Within HSE12, triclinic NiF$_{4}$ (No. 2) is found to have a calculated widest band gap in the vicinity of the Fermi level of 6.221 eV, a calculated energy gap between occupied and unoccupied states of 6.221 eV and a highest spin magnetic moment among all atomic sites of 1.811 μ_B.

The (110) surface plane of tetragonal Mg$_{2}$CuAl (No. 99) (8.5 Å thin film) was studied in EAM (force field), where its surface energy per unit area equals 0.7 J m-2.

HfTi5Te18 (P1) was studied in HSE06+D3(BJ), where its near-Fermi-level density of states (DOS, window half-width ≈ 0.4 eV) equals 0.274 states/eV per atom.

Within PET-MAD-S 1.6 (machine-learned potential), monoclinic Nb$_{5}$V (No. 12) is found to have a mean atomic volume of 17 Å³ per atom.

Within r²SCAN, the (10$\bar{1}$0) surface plane of hexagonal Y$_{6}$GaSn$_{2}$ (No. 189) (7.1 Å thin film) is found to have a calculated VBM–CBM gap of 0.0 eV.

The (100) surface plane of tetragonal Cs$_{2}$TiBr$_{5}$I (No. 107) (11.5 Å thin film) was studied in LDA (remark: doubtful: it includes the strain energy of another functional's geometry), where its surface energy per unit area equals 0.1 J m-2.

Within r²SCAN, AlIn3PAsSb2 (Amm2) is found to have a G$_{H}$ of 28.55 GPa, an E$_{Hill}$ of 72.98 GPa, an energy of mixing ΔE$_{mix}$ (reference states: Al$_{4}$PAsSb$_{2}$ and In$_{4}$PAsSb$_{2}$, both in space group Amm2) of 19.79 meV/atom, a ν$_{VRH}$ of 0.278, a calculated Vickers hardness (empirical relation) of 4.311 GPa and a polycrystalline P-wave velocity of 4.277 km/s.

An In$_{\mathrm{Mo}}$ center (site 3 of 3) in orthorhombic ordered W$_{0.25}$Mo$_{0.75}$SeTe (No. 25) (substituted fraction x = 1/6) was studied in LDA (remark: doubtful), where its net spin magnetic moment per cell equals 0.001 μ_B and its highest spin magnetic moment among all atomic sites equals 0.000 μ_B.

A neutral Zr$_{\mathrm{Hf}}$ center in monoclinic Hf$_{2}$Zr$_{5}$NbN$_{8}$ (No. 10) (calculated in a cell of 32 atoms) was studied in r²SCAN+D3(BJ), where its near-Fermi-level density of states (DOS, window half-width ≈ 0.4 eV) equals 0.309 states/eV per atom.

A film, in (010) orientation, of Ag$_{5}$Sn (parent-cubic {110} orientation, thickness of about 9 Å, with replacement of the outermost silver by copper) was studied in PBEsol (remark: doubtful), where its electron work function equals 4.4 eV.

rhombohedral Sc$_{2}$SbTe (No. 166) was studied in PET-MAD-S 1.6 (machine-learned potential) (remark: without LO-TO splitting), where its highest optical phonon frequency at Γ equals 204 cm^-1.

The (110) surface plane of tetragonal ScTa$_{4}$Fe$_{5}$ (No. 123) (4.3 Å thin film) was studied in HISS, where its net spin moment equals 0.6 Bohr magnetons per atom.

A neutral Cu-on-Ag antisite in MgAgCu2 (I-4m2) (32-atom cell, from the pure elements) was studied in vdW-DF3-opt1 (remark: doubtful: it includes the strain energy of another functional's geometry), where its defect formation energy equals 0.1 eV.

Within PBEsol, monoclinic TiWAl$_{6}$ (No. 12) is found to have a near-Fermi-level density of states (DOS, window half-width ≈ 0.4 eV) of 0.300 states/eV per atom.

Within HISS+SOC, the (10$\bar{1}$0) surface plane of hexagonal Mg$_{3}$Y$_{3}$Pt$_{2}$Al (No. 189) (12.9 Å thin film) (remark: doubtful) is found to have a near-Fermi-level density of states (DOS, window half-width ≈ 0.2 eV) of 0.564 states/eV per atom.

Within r²SCAN, a Sb$_{\mathrm{Ag}}$ center (site 1 of 2) in 4H-Ag (No. 194) (substituted fraction x = 1/36) is found to have a lattice parameter a of 2.915 Å, a lattice constant c of 9.519 Å, an average nearest-neighbor distance at the 12-coordinate dopant site of 2.962 Å and a lattice volume change on a per-atom basis of 1.113 %.

Within HISS, monoclinic Gd$_{2}$SiO$_{5}$ is found to have a calculated widest band gap in the vicinity of the Fermi level of 7.197 eV, a calculated energy gap between occupied and unoccupied states of 7.197 eV and a highest spin magnetic moment among all atomic sites of 6.933 μ_B. In experiments on it, the band gap is 5.95 eV.

The (100) surface of Hf2Co2Au (P4/mbm) (3.5 Å film) was studied in LDA (remark: doubtful: it includes the strain energy of another functional's geometry), where its surface energy per unit area equals 2.6 J m-2.

A Cu$_{\mathrm{Fe}}$ center in orthorhombic Mn$_{2}$FeCo (No. 25) (substituted fraction x = 1/8) was studied in HSE06, where its near-Fermi-level density of states (DOS, window half-width ≈ 0.4 eV) equals 0.688 states/eV per atom.

Indium at the cadmium position (InCd) in monoclinic PbCdI₄ (C2/m, no. 12) (on 1 of 6 sublattice sites) was studied in HSE06+D3(BJ) (remark: doubtful: the cell isn't fully relaxed), where its calculated widest band gap in the vicinity of the Fermi level equals 0.986 eV, its calculated energy gap between occupied and unoccupied states equals 0.000 eV, its net spin magnetic moment per cell equals 0.503 μ_B and its highest spin magnetic moment among all atomic sites equals 0.184 μ_B.

A neutral V$_{\mathrm{Ni}}$ center (next to 2 Fe, 2 Mn, 4 Ni and 4 Pd) in orthorhombic Mn$_{2}$FePd$_{3}$Ni$_{6}$ (No. 38) (calculated in a cell of 24 atoms) was studied in r²SCAN, where its near-Fermi-level density of states (DOS, window half-width ≈ 0.4 eV) equals 0.587 states/eV per atom, its degree of spin polarisation around E$_{F}$ equals -49.33 %, its net spin magnetic moment per cell equals 31.22 μ_B and its highest spin magnetic moment among all atomic sites equals 3.939 μ_B.

Within PBEsol, a Bi$_{\mathrm{Sr}}$ center in alpha-Sr$_{2}$VO$_{4}$ (substituted fraction x = 1/10) is found to have a near-Fermi-level density of states (DOS, window half-width ≈ 0.4 eV) of 0.271 states/eV per atom, a degree of spin polarisation around E$_{F}$ of 71.86 %, a net spin magnetic moment per cell of 5.287 μ_B and a highest spin magnetic moment among all atomic sites of 0.862 μ_B.

A sheet of Hf2ZrS4Se2 was studied in r²SCAN+rVV10, where its ionisation energy equals 6.5 eV.

monoclinic ordered In$_{2.5}$Ga$_{0.5}$N$_{2}$Sb (No. 8) was studied in HSE06, where its near-Fermi-level density of states (DOS, window half-width ≈ 0.4 eV) equals 0.097 states/eV per atom.